{"formula": "CdHg2Zn3Se6", "sg": "Pmm2", "case": "neutral Se vacancy (site 5 of 6), 24-atom cell", "xc": "DFT-HSE06", "calculated largest E_g near the Fermi energy [eV]": 1.592, "calculated electronic gap between occupied and empty levels [eV]": 1.592}
{"formula": "lanthanum bismuth oxide LaBiO3", "sg": "R-3, No. 148", "case": "neutral Bi vacancy (VBi), supercell of 30 atoms", "xc": "GW (G₀W₀@r²SCAN)", "remark": "doubtful", "calculated largest E_g near the Fermi energy [eV]": 1.856}
{"formula": "tantalum oxide Ta2O5", "sg": "Cmmm, No. 65", "case": "F on the O site (FO) (site 2 of 3), F doping level: 5%", "observed": "undoped Ta2O5 (phase not stated): band gap = 4.0 eV (approximate)", "xc": "B3LYP", "calculated largest E_g near the Fermi energy [eV]": 2.927, "calculated electronic gap between occupied and empty levels [eV]": 0.000}
{"formula": "CsHSe", "sg": "P-1, No. 2", "case": "neutral Cs vacancy (VCs), supercell of 36 atoms", "xc": "DFT-HSE06", "calculated largest E_g near the Fermi energy [eV]": 3.784, "calculated electronic gap between occupied and empty levels [eV]": 0.000}
{"formula": "chalcopyrite SnZnAs2", "observed": "band gap = 0.7 eV", "xc": "HISS", "calculated largest E_g near the Fermi energy [eV]": 1.126, "calculated electronic gap between occupied and empty levels [eV]": 1.126}
{"formula": "LiAlSe2", "sg": "Pna21", "observed": "band gap = 3.6 eV (powder, optical band gap)", "xc": "DD-r²SCANH", "calculated largest E_g near the Fermi energy [eV]": 5.043, "calculated electronic gap between occupied and empty levels [eV]": 5.043}
{"formula": "Sr2TeH2", "sg": "I4/mmm, No. 139", "case": "Se on the Te site (SeTe), 1-in-9 replacement", "xc": "vdW-DF-cx", "calculated largest E_g near the Fermi energy [eV]": 1.709, "calculated electronic gap between occupied and empty levels [eV]": 1.709}
{"formula": "BeSrAsH", "sg": "P4/nmm, No. 129", "case": "neutral Be vacancy (VBe), supercell of 32 atoms", "xc": "DFT-HSE06", "calculated largest E_g near the Fermi energy [eV]": 1.361, "calculated electronic gap between occupied and empty levels [eV]": 0.000}